Calculated properties

YPO4·H2O [P3_2] by DD-r2SCANH with spin-orbit coupling → calculated band gap 9.52 eV
bismuth oxide (Bi2O3) [Fd-3m] by HSE06 → calculated band gap 3.92 eV; vs observed: Bi2O3 (α): band gap = 2.85 eV (indirect)
Sr2PtH4 [I4/mmm] by HSE06 → calculated band gap 1.37 eV
Cu3VS4 [I-42m] by HSE06 → calculated band gap 0.73 eV; vs observed: Cu3VS4 (P-43m): band gap = 1.3 eV (infrared absorption edge)
Ba2TaIrSe6 [Pnnm] by HSE06 → calculated band gap 1.01 eV
K2NaAlBi2 [Ibam] by HSE06 → calculated band gap 1.10 eV
SrLu2TiO6 [P2_1] by HSE06 → calculated band gap 4.91 eV
Rb6OI2 [Fm-3m] by r2SCAN+rVV10 → calculated band gap 0.35 eV
KH2AsO2 [Imm2] by HSE06 → calculated band gap 5.06 eV
SrGe(BO3)2 [R-3] by r²SCAN → calculated band gap 5.31 eV
Sr3Al2Ge2 [Immm] by r²SCAN → calculated band gap 0.00 eV
Ba2ZnF6 [I4/mmm] by HSE06 → calculated band gap 7.27 eV
Cs5I4Br [I4/m] by HSE06 → calculated band gap 4.87 eV
RbTaSe3 [Cmc21] by HSE06 → calculated band gap 0.07 eV
Lu3O4I [Cmcm] by HSE06 → calculated band gap 5.01 eV
ScIn2I7 [P1] by HSE06 → calculated band gap 2.81 eV
thorium pyrophosphate (ThP2O7) [R-3m] by HSE06 → calculated band gap 7.05 eV
Cs3Au3Sb2 [R-3m] by r²SCAN → calculated band gap 1.54 eV
SrMnO3 [Pm-3m] by r²SCAN → calculated band gap 0.96 eV; vs observed: SrMnO3 (4H hexagonal perovskite, P63/mmc): band gap = 2.5 eV (film, UV-Vis transmission)
Ca2Mn2AsCl5 [P-3m1] by r2SCAN+U+rVV10 → calculated band gap 1.06 eV
MnFe2Ir2Pt [C2/m] by r²SCAN → calculated band gap 0.00 eV
TiIrP [Pnma] by HSE06 → calculated band gap 0.00 eV
nickel pyrovanadate (Ni2V2O7) [P-31m] by r2SCAN+rVV10 → calculated band gap 1.93 eV
Li2Al2SeSCl4 [P2] by r2SCAN+rVV10 → calculated band gap 4.63 eV
bismuth copper oxytelluride (BiCuOTe) [P4/nmm] by HSE06 → calculated band gap 0.48 eV; vs observed: band gap = 0.4 eV (approximate value)
KInP2 [C222_1] by HSE06 → calculated band gap 1.70 eV
Mg2ScO2(BO3) [Cm] by HSE06 → calculated band gap 5.29 eV
BeCrCl4 [P4_2/mcm] by r2SCAN+U → calculated band gap 2.93 eV
C15 LuFe2 [Fd-3m] by PBE → calculated band gap 0.00 eV
silver orthosilicate (Ag4SiO4) [P4_2/n] by DD-r2SCANH with spin-orbit coupling → calculated band gap 2.32 eV
YAs [F-43m] by HSE06 → calculated band gap 2.28 eV
potassium hexafluoroantimonate (KSbF6) [R-3] by HSE06 → calculated band gap 7.67 eV